According to LDA, Na2O (disodium oxide) [Pnma, No. 62] has a calculated bandgap of 1.9 eV.
According to HSE06, gallium aluminum nitride (Ga2AlN3) [Cmc21, No. 36] has a calculated bandgap of 4.0 eV. Experimentally, Ga2AlN3 (alloy, P63mc) has a band gap of 4.09 eV (film, photoluminescence peak).